Experiment gives unstrained CaSnO3 (Pnma) an optical gap of 4.44 eV (at an unstated temperature). We ran HSE06 on CaSnO3 (Pm-3m) (on the lattice of CaTiO3) and found that its computed band gap is 5.03 eV. As measured, NbC (Fm-3m) has a zone-centre TO phonon of 17 THz, or 567 cm⁻¹ (zone-centre optical mode, TO and LO not distinguished). When NbC (F-43m) is calculated with PBE (remark: without LO-TO splitting), the top optical phonon is 575 cm-1. When unstrained PtSi (Pnma) is measured, the volume is 14.79 Å³/atom (diffraction). When orthorhombic platinum silicide (-1% biaxial strain in the (001) plane) is calculated with SevenNet-0 (machine-learned potential), the volume is 15.3 Å³/atom. We ran PBEsol on cubic ordered CuCdAs0.25P0.75 (P-43m, No. 215) and found that its density of states within about 0.4 eV of the Fermi level is 0.106 states/eV per atom. We ran PBEsol on tetragonal PbSnTi2O6 (P4/mmm, No. 123) and found that its lowest optical phonon at the zone centre (negative if imaginary) is -176.1 cm⁻¹. When tetragonal Sr2LaNbO6 (P4/mmm, No. 123) is calculated with PBE, the density is 5.072 g/cm³, the mean distance to the nearest neighbour is 2.271 Å, the lattice constant a is 4.356 Å, the lattice constant c is 8.679 Å and the mean distance from the La site to its 6 nearest neighbours is 2.265 Å. We ran r²SCAN on rhombohedral HfSi4CGe4 (R3m, No. 160) (at 7.5 GPa) and found that its lattice constant a is 3.448 Å, its lattice constant c is 51.80 Å, its density is 5.542 g/cm³, its mean distance to the nearest neighbour is 2.217 Å, its shortest distance from Hf to its first shell of neighbours is 2.646 Å and its longest distance from Hf to its first shell of neighbours is 2.791 Å. When cubic Y3Au3Sb4 (I-43d, No. 220) (-2.4% biaxial strain in the (001) plane) is calculated with r²SCAN, the computed band gap is 0.67 eV. We ran r²SCAN on cubic perovskite BaMoO3 (at 15 GPa) and found that its volume is 12.3 Å³/atom. We ran PBE on PtNiCu2Al4 (Pmm2) and found that its lattice constant a is 3.089 Å, its lattice constant b is 4.162 Å, its lattice constant c is 8.345 Å, its density is 7.564 g/cm³, its mean distance to the nearest neighbour is 2.552 Å and its shortest distance from Pt to its first shell of neighbours is 2.598 Å. We ran r²SCAN+rVV10 on trigonal TiS2 (titanium(IV) sulfide) (P-3m1, No. 164) (+3% biaxial strain in the (0001) plane) and found that its energy relative to the unstrained cell is 17.89 meV/atom and its mean in-plane stress, positive in tension is 5.022 GPa. When tetragonal FePd3Ni3Al (P-4m2, No. 115) is calculated with EAM (force field), the bulk modulus is 133 GPa. When unstrained GaSe (P63/mmc) is measured, the volume is 24.24 Å³/atom (diffraction). When tetragonal GaSe (gallium(II) selenide) (I4/mcm, No. 140) (+1.2% uniaxial strain along [110]) is calculated with MACE-MPA-0 (machine-learned potential), the volume is 24.5 Å³/atom. We ran LDA on tetragonal ordered Sr0.5Ca0.5HfO3 (P4/mmm, No. 123) and found that its energy of formation is -3.66 eV/atom. When orthorhombic ScNbSn4 (F222, No. 22) (+3% biaxial strain in the (010) plane, other dimensions held) is calculated with revPBE, the density of states within about 0.2 eV of the Fermi level is 0.553 states/eV per atom, the energy relative to the unstrained cell is 27.03 meV/atom and the mean in-plane stress, positive in tension is 5.618 GPa. We ran revPBE+D3 on monoclinic ordered Ga0.5Al0.5P (Cm, No. 8) (remark: doubtful) and found that its mean electron mass is 0.23 m_e.